Calculated properties

Cr3Te (Fm-3m, #225), (110) surface plane, 4.2 Å film / DFT-LDA / vacuum work function 4.39 eV
MoPtS3Se (Pm), sheet, 3 layers / DFT-LDA (remark: doubtful) / vacuum work function 5.66 eV
Ti3MoN2 (Imm2, #44), (010) surface plane, 6.2 Å film / GGA-PBEsol / N(E) within ~0.2 eV of E_F 0.996 states/eV per atom
MoSSe (P-3m1, #164), Cr replacing Mo, under -3% of biaxial strain in the (0001) plane (on the ordered crystal's own axes), 1 in 8 / DFT-LDA (remark: doubtful) / calculated maximum bandgap in the neighbourhood of the Fermi energy 0.539 eV / calculated gap between the highest occupied and lowest unoccupied levels 0.539 eV; vs lab value: MoSSe (Janus 1H monolayer, P3m1): optical gap = 1.75 eV (monolayer, 77 K, photoluminescence)
fcc Au / PET-MAD-S 1.6 (machine-learned potential) / compression modulus 118 GPa; vs lab value: bulk modulus = 169 GPa (polycrystal, hard-drawn)
Al4Sb3N (P-43m, #215) / DFT-LDA / mean atomic volume 22.5 Å^3/atom
AlCu (C2/m) / rVV10 / N(E) within ~0.2 eV of E_F 0.334 states/eV per atom
PtSnSe (P2_13, #198), P replacing Sn, 1 in 8 / GGA-PBE / a-axis length 6.327 Å / average bond length at the dopant site (4 nearest neighbors) 2.450 Å / per-atom volume change ΔV/V_0 -1.829 %